Calculations on GdWO4Cl (space group C2/m) with HSE yield a calculated Eg of 4.58 eV. Calculations on Ba2Ta2O7 (space group Cmcm) with r²SCAN yield an electronic part of the relative permittivity at the r²SCAN level of 4.32. With r²SCAN+rVV10, we obtain for CsYZnSe3 (space group Cmcm) a donor level depth EC − ED (hydrogenic model) of 145.8 meV, a donor Bohr radius of 5.2 angstrom and an ε_static (point-charge screening) of 10.0. With HSE, we obtain for Ag2ZnAlF7 weberite a calculated smallest valence-to-conduction band separation at the same k-point of 3.92 eV. Calculations on LaSc2Si4 (space group Immm) with r²SCAN yield a volume of 19.6 Å^3/atom. With r²SCAN+rVV10, we obtain for Ba3Mn2O8 (space group R-3m) a formation energy per atom of -2.62 eV/atom. With r²SCAN, we obtain for Ni12P5 (space group I4/m) a volume of 10.8 Å^3/atom. As measured, Ni12P5 (I4/m) has a volume of 11.15 Å³/atom (diffraction). With r²SCAN, we obtain for the rocksalt YAs(100) surface (space group Fm-3m) a specific surface energy of 0.74 J m⁻².